DFT results

Calculations on TiZr3S6Se2 in R-3m with HSE06 yield an E_form of -1.59 eV/atom.

Calculations on pyrite-type SiP2 with SevenNet-0 (machine-learned potential) yield a Voigt–Reuss–Hill shear modulus of 33.73 GPa, a Young's modulus (Voigt–Reuss–Hill average) of 89.83 GPa, a single-crystal elastic constant C11 of 135.7 GPa, a single-crystal elastic constant C12 of 65.55 GPa, a single-crystal elastic constant C44 of 32.87 GPa and a Poisson's ratio (Voigt–Reuss–Hill average) of 0.332.

Calculations on Fr9Bi2Sb in Immm (-1.5% biaxial strain in the (010) plane) with HISS+SOC yield a theoretical VBM–CBM gap of 0.00 eV.

Calculations on trigonal Sn3PtS8 in P-3m1, No. 164 with LDA (remark: doubtful: it includes the strain energy of another functional's geometry) yield an E_form of -0.52 eV/atom.

Calculations on monoclinic Ba2SrTi3O9 in Cm, No. 8 with PBEsol yield a CBM effective mass of 0.77 m_0.

Calculations on hexagonal ZrNi2Ge in P6_3/mmc, No. 194 (ε_biax = +1.6% in the (0001) plane) with r2SCAN yield an electronic density of states near the Fermi level (within about 0.2 eV) of 0.654 states/eV per atom, an energy difference ΔE with respect to the unstrained lattice of 7.809 meV atom⁻¹ and an average in-plane stress (tensile positive) of 5.527 GPa.

Calculations on tetragonal ordered Mg0.6Hg0.4Se in I-4m2, No. 119 with PET-MAD-S 1.6 (machine-learned potential) yield a K0 of 47 GPa.

Calculations on montroydite (HgO) in Pnma, No. 62 (-2.4% biaxial strain parallel to (010), zero out-of-plane strain) with rev-vdW-DF2 yield a CBM effective mass of 0.77 m_0.

With mBEEF, we obtain for tetragonal V3NP in I4/mcm, No. 140 an electronic density of states near the Fermi level (within about 0.2 eV) of 0.837 states/eV per atom.

Calculations on Co4Ni3Ag in P-4m2 with PBEsol yield an E_form of 0.13 eV/atom.

Calculations on tetragonal ZnS in P4_2/mnm, No. 136 with PET-OMat-S (machine-learned potential) yield a K0 of 64 GPa. Measurements on ZnS (sphalerite, F-43m) find a bulk modulus of 77.1 GPa (298 K, adiabatic).

Calculations on perovskite KNiF3 (ε_biax = +0.75% in the (001) plane) with r2SCAN yield a V/N of 12.9 Å3/atom.

Calculations on tetragonal Bi2OS2 in P4/nmm, No. 129 (-2.25% biaxial strain parallel to (001), zero out-of-plane strain) with DD-PBE0 yield a theoretical VBM–CBM gap of 1.17 eV. Experiment gives Bi2OS2 (P4/nmm) an optical gap of 0.99 eV (from a Tauc plot that assumes a direct transition, at an unstated temperature, by diffuse reflectance, on a powder).

With SevenNet-l3i5 (machine-learned potential), we obtain for MgB2S4 in I4/m an E_form of -0.63 eV/atom.

With r2SCAN, we obtain for monoclinic AuP3O8 in C2/m, No. 12 a CBM effective mass of 0.62 m_0.

With LDA, we obtain for orthorhombic Au2GeTe3 in Imm2, No. 44 an E_form of 0.18 eV/atom.